Simulation summary

Task: estimate the r2SCAN result for a two-dimensional structure of tungsten disulfide.
Answer: vacuum work function 5.8 eV

Q: What does HSE06 give for berndtite (tin disulfide) (space group P$\bar{3}$m1) (-1% strain applied along the [1$\bar{1}$00] axis)?
A: The calculated direct gap E$_g$,dir is 2.571 eV.
Experiment gives unstrained SnS2 (P-3m1) a smallest direct gap of 2.88 eV (optical measurement).

Q: What does rev-vdW-DF2 give for Ta2S5 (space group C2/m) (at 2 GPa)?
A: The volume is 25 Å³/atom.

Q: What does PET-OMat-S (machine-learned potential) give for PbS$_4$Si (space group I$\bar{4}$) (remark: doubtful: it relaxed to a cell whose proportions differ from the given one's by over 8%)?
A: The volume is 29 Å³/atom.

Q: What does PET-OMat-S+D3(BJ) (machine-learned potential) give for ordered Al$_{0.5}$In$_{0.5}$N (space group P$\bar{4}$m2) (keeping the ScInN$_2$ lattice) (remark: without LO-TO splitting)?
A: The ω$_{max}$(Γ) is 514 cm^-1.

Task: estimate the PET-OMat-S+D3(BJ) (machine-learned potential) result for B6N5P (space group P-6m2).
Answer: minimum optical phonon frequency ω$_{min}$ at the Γ point (imaginary modes negative) -580.5 cm^-1

Q: What does PW91 give for Bi$_2$O$_6$PbTi (space group R3)?
A: The reciprocal of the direction-averaged inverse hole effective mass is 0.879 m_0.

Q: What does PET-MAD-S 1.6+D3(BJ) (machine-learned potential) give for ordered CdSe$_{0.5}$Te$_{0.5}$ (space group R3m)?
A: The Voigt–Reuss–Hill shear modulus is 14.00 GPa, the VRH Young's modulus is 37.96 GPa, the total-energy difference E − E_P3m1 is -3.51 meV/atom, the Poisson's ratio from the Hill-averaged bulk and shear moduli is 0.355, the longitudinal sound speed in the polycrystalline material is 3.311 km/s and the aggregate shear-wave velocity V$_S$ is 1.568 km/s.

Q: What does WC give for AsBrNi$_2$ (space group P$\bar{6}$m2) (under 10 GPa)?
A: The volume is 14 Å³/atom.

Task: estimate the PBE result for GeOS$_4$V$_3$ (space group P$\bar{6}$m2).
Answer: unit cell dimension a 7.078 angstrom, cell length c 3.577 angstrom, crystal density 3.955 g/cm^3 and average nearest-neighbor distance ⟨d$_{NN}$⟩ 2.246 angstrom

Task: estimate the PBEsol result for ordered Ge$_{0.75}$Si$_{0.25}$ (space group P$\bar{4}$m2) (under biaxial strain of -3% in the (100) plane).
Answer: energy relative to the unstrained structure 21.96 meV/atom and mean in-plane stress (negative in compression) -5.239 GPa

Task: estimate the r2SCAN result for B2 AgGd.
Answer: crystal density 9.056 g/cm^3, average nearest-neighbor distance ⟨d$_{NN}$⟩ 3.161 angstrom, unit cell dimension a 3.650 angstrom and average of the 8 shortest interatomic distances from the Gd site 3.161 angstrom
When it is measured, a = 3.648 Å (CsCl type, X-ray diffraction).

Q: What does LAK give for Co$_7$Fe (space group Cmm2)?
A: The electronic density of states near the Fermi level (within about 0.2 eV) is 0.766 states/eV per atom, the spin polarization around the Fermi energy is -71.63 % and the highest spin magnetic moment among all atomic sites is 2.925 μ_B.

Q: What does r2SCAN give for a two-dimensional structure of BiSbTe$_3$?
A: The conduction band minimum below the vacuum level is 4.3 eV.

Q: What does HSE06@PBE give for Ga$_2$InN$_3$ (space group C222)?
A: The calculated bandgap energy is 1.8 eV.

Q: What does rev-vdW-DF2 give for ordered PbS$_{0.125}$Se$_{0.625}$Te$_{0.25}$ (space group Pm)?
A: The volume is 30 Å³/atom.